Simulation summary

Ca2TiGeP4 [I-4] by GGA-PBEsol -> ρ 3.005 g/cm³, mean distance to the closest neighbouring atom 2.471 angstrom, unit-cell parameter a 6.791 angstrom, c 7.778 angstrom, P-site bond length averaged over the 2 nearest neighbours 2.337 angstrom
Al1 Bi1 O6 Y2 [Fm-3m, No. 225] by GGA-PBE -> ρ 6.268 g/cm³, mean distance to the closest neighbouring atom 2.096 angstrom, unit-cell parameter a 8.144 angstrom, Bi-site bond length averaged over the 6 nearest neighbours 2.220 angstrom
L12 TaRh₃ by GGA-PBEsol -> ρ 14.29 g/cm³, mean distance to the closest neighbouring atom 2.720 angstrom, unit-cell parameter a 3.846 angstrom, Ta-site bond length averaged over the 12 nearest neighbours 2.720 angstrom; vs expt.: a = 3.86 Å
N1 Nb1 [Fm-3m, No. 225] by GGA-PBE -> ρ 8.215 g/cm³, mean distance to the closest neighbouring atom 2.211 angstrom, unit-cell parameter a 4.422 angstrom, Nb-site bond length averaged over the 6 nearest neighbours 2.211 angstrom; vs expt.: density = 8.4 g/cm³ (NaCl type), a = 4.42 Å (rock salt)